DFT results

Mg₂Si₂SbPAs₂ (P1) by r²SCAN -> electron effective mass m* 0.40 m_0
Zn₂Ga₂N₂SO (Pm) by SevenNet-l3i5 (machine-learned potential) -> B0 118 GPa
Ag₂TeI₆ (R3̄) by optB88-vdW -> c13 11.47 GPa, c33 21.16 GPa, c44 6.48 GPa, Hill-averaged Poisson ratio 0.317
InPd₆Te (P4/mmm), +1% uniaxial strain along [110] by GGA-PBEsol -> density of states within about 0.2 eV of the Fermi energy 0.529 states/eV per atom, energy relative to the unstrained structure 0.634 meV/atom, uniaxial tensile stress (negative in compression) 1.325 GPa
TaRuCoCu (Pmmm) by SOGGA -> ΔEf -0.14 eV/atom
Ba2TlNbO6 (I4/m) by GGA-PBEsol -> theoretical energy band gap 2.14 eV
Pb₃SnSe₃Te (Amm2), -3% biaxial strain in the (001) plane by CAM-B3LYP (remark: doubtful: the run may have ended in a false, metastable or unconverged electronic or spin state) -> theoretical energy band gap 0.87 eV
K₂HgSiTe₄ (I4̄2m) by r²SCAN -> volume 33.8 Å³/atom
Y₅CoHg₄ (P4/mmm), at 0.5 GPa by HSE -> theoretical energy band gap 0.00 eV
TiCo₂Sn (P4/mmm), +1% biaxial strain in the (001) plane, other dimensions held by GGA-PBEsol -> density of states within about 0.2 eV of the Fermi energy 0.749 states/eV per atom, mean carrier speed at the Fermi energy 1.933 10⁵ m/s, spin polarisation near the Fermi level -33.42 %, highest spin moment of any atom 0.795 Bohr magnetons, energy relative to the unstrained structure 3.243 meV/atom, avg. in-plane stress (+ = tension) 3.600 GPa [measured: unstrained TiCo2Sn (Fm-3m): ordered moment = 1.03 μB (for Co, Moment per Co)]
WNi₃ (P6₃/mmc) by GGA-PBEsol -> R(589 nm) 65.46 %, RI at 589 nm 5.194, imaginary part of the refractive index at 589 nm 4.668, RI at 193 nm 1.085, imaginary part of the refractive index at 193 nm 2.269
InGa5Al2P2As6 (Fmm2), -4.5% biaxial strain in the (001) plane by HSE -> theoretical energy band gap 1.49 eV
Ba₂NiAg₃Si₂ (P3m1) by SG4 -> density of states within about 0.2 eV of the Fermi energy 0.441 states/eV per atom
Ag₁₂CuAu (Cmmm), +1% uniaxial strain along [100], other dimensions held by r²SCAN -> density of states within about 0.4 eV of the Fermi energy 0.254 states/eV per atom
MgRuO₄ (I4₁/a) by MS1 (remark: doubtful: it includes the strain energy of another functional's geometry) -> ΔEf -1.39 eV/atom
Ni₅Mn₂Sb (I4/mmm) by GGA-PBEsol -> magnetization M 0.00 μB/atom
L12 PtNi₃ (Pm3̄m), +3.6% shear strain between [110] and [001] by TPSS -> R(589 nm) 70.81 %, RI at 589 nm 2.392, imaginary part of the refractive index at 589 nm 4.612, RI at 193 nm 1.363, imaginary part of the refractive index at 193 nm 1.797
AuCuO (P21/m), +1% biaxial strain in the (100) plane, other dimensions held by HSE -> theoretical energy band gap 1.45 eV
Na3ClI2 (Imm2) by GGA-PBEsol -> B0 12 GPa
C₁₇H₁₀FN₃O₂ (P1̄), at 1.5 GPa by rVV10 -> theoretical minimum direct band gap 2.128 eV
RbPrSe₂ (R3̄m), at 2 GPa by mBEEF -> mean carrier speed at the Fermi energy 0.674 10⁵ m/s, spin polarisation near the Fermi level 100 %, highest spin moment of any atom 1.952 Bohr magnetons
TaP (tantalum phosphide) (I4₁md), +2% uniaxial strain along [001] by PET-OMAD-S+D3(BJ) (machine-learned potential) -> energy relative to the unstrained structure 3.703 meV/atom, uniaxial tensile stress (negative in compression) 3.930 GPa
Y₂HfTiZn₁₂ (P6̄m2) by MACE-MPA-0 (machine-learned potential) -> B0 72 GPa
LaPd₂Al₂ (P4/nmm), +1% biaxial strain in the (001) plane by optPBE-vdW -> theoretical energy band gap 0.00 eV
Zr₃Pd (Pm3̄n) by r²SCAN -> ΔEf -0.31 eV/atom
ZnIn₂GeO₆ (R3), -1.6% uniaxial strain along [0001] by vdW-DF-C09 -> theoretical energy band gap 1.47 eV
rhombohedral potassium niobate, -4.5% biaxial strain in the (11-20) plane by WC -> theoretical minimum direct band gap 2.644 eV
BaCaRu2O6 (P3m1) by r²SCAN -> volume 14.1 Å³/atom
MgTaRu2 (P4/mmm) by HISS+SOC -> volume 15.1 Å³/atom
Cd₄SnO₅ (I4) by MACE-MPA-0 (machine-learned potential) -> volume 14.3 Å³/atom
Ge₃Si₃C₂ (Pmm2), -3.6% uniaxial strain along [001] by r²SCAN -> optical absorption threshold at 10 per micron 2.214 eV, R(589 nm) 34.80 %, RI at 589 nm 3.833, imaginary part of the refractive index at 589 nm 0.399, RI at 193 nm 1.502, imaginary part of the refractive index at 193 nm 3.132
AlN (aluminum nitride) (F4̄3m), +1.5% shear strain between [110] and [001] by MEAM (force field) -> energy relative to the unstrained structure 0.717 meV/atom, shear stress component 1.474 GPa